Cl₆RbSbZn in P312, no. 149
functional: hybrid DFT (HSE06)
theoretical bandgap: 4.21 eV

BiRhI6 in C2, -1.5% uniaxial strain along [100]
functional: HSE06+D3(BJ)
remark: doubtful: the k-points may have missed a band edge, or a crossing of bands
theoretical bandgap: 1.74 eV

AgBiLiLuTe₄ in P2/m, no. 10
functional: hybrid DFT (HSE06)
theoretical bandgap: 0.24 eV

CuNiTiZn in F4̄3m, no. 216
functional: hybrid DFT (HSE06)
theoretical bandgap: 0.00 eV

Ge₂LaRu in R3̄m, no. 166, at the lattice parameters of LaNiGe₂
functional: hybrid DFT (HSE06)
theoretical bandgap: 0.00 eV

Li2SnGeSe3S in Cm, -1.6% biaxial strain in the (100) plane
functional: hybrid DFT (HSE06)
theoretical bandgap: 2.24 eV

Al₃Ge₃Nb₂Ni₄ in I4/mmm, no. 139
functional: HISS
theoretical bandgap: 0.00 eV

In2GeS in I-42d
functional: GW (G0W0 from HSE06)
theoretical bandgap: 0.78 eV

MgP₂Sn₂ in Cmc2₁, no. 36
functional: DFT (LDA)
theoretical bandgap: 0.00 eV

FeSi in Pm3̄m, no. 221, -2% biaxial strain parallel to (111)
functional: LAK
theoretical bandgap: 0.00 eV
lab value: unstrained FeSi (B20 cubic chiral, P213): band gap 0.06 eV (single crystal, electrical resistivity)

wurtzite SeZn in P6₃mc, no. 186, +1% axial strain along [112̄0] at fixed cross-section
functional: PBE0
theoretical bandgap: 3.04 eV
lab value: unstrained SeZn (wurtzite, P63mc): band gap 2.79 eV (300 K, direct, light polarized normal to c, photoconductivity)

B₂Ga₄PSb₅ in P3m1, no. 156
functional: hybrid DFT (HSE06)
theoretical bandgap: 0.30 eV

BaCdCu₂Zn in I4̄m2, no. 119
functional: DFT (r2SCAN)
theoretical bandgap: 0.00 eV

Ba₃GaPd₃Si₂Zn₃ in Cm, no. 8
functional: vdW-DF-cx
theoretical bandgap: 0.00 eV

Ba₂FO₃Sc in P4/nmm, no. 129, uniaxial strain ∥ [001]: -0.8%
functional: hybrid DFT (HSE06)
theoretical bandgap: 5.06 eV

In3GaP2As2 in P3m1
functional: WC
theoretical bandgap: 0.00 eV